Computed values

| formula | space group | case | theory | remark | result | observed |
|---|---|---|---|---|---|---|
| tetragonal Cu2HgI4 | - | +1.2% biaxial strain in the (100) plane | r2SCAN meta-GGA | - | unit cell dimension c 12.77 Å; mass density 5.878 g cm⁻³; mean nearest-neighbour distance 2.649 Å; minimum first-shell coordination distance d_min of I 2.615 Å; longest I–neighbour distance in the first coordination sphere 2.859 Å; relative change in the (100) interplanar spacing -1.420 % | unstrained Cu2HgI4 (I-42m): a = 6.067, c = 12.227 Å (298 K, powder neutron diffraction); unstrained Cu2HgI4 (tetragonal (red), I-42m): density = 6.116 g/cm³ |
| orthorhombic Nb1 O6 Pb1 Sn1 Zr1 | No. 44 | +1.5% uniaxial strain along [100] | GGA-PBEsol | - | volume 14 Å^3/atom | - |
| BaSrZrNbO6 | F-43m | +1.6% biaxial strain in the (110) plane | DFT-LDA | - | near-Fermi-level density of states (DOS, window half-width ≈ 0.2 eV) 0.209 states/eV per atom | - |
| bcc Cr | - | - | GGA-PBE | doubtful | bulk modulus B 261 GPa | bulk modulus = 160 GPa (298 K) |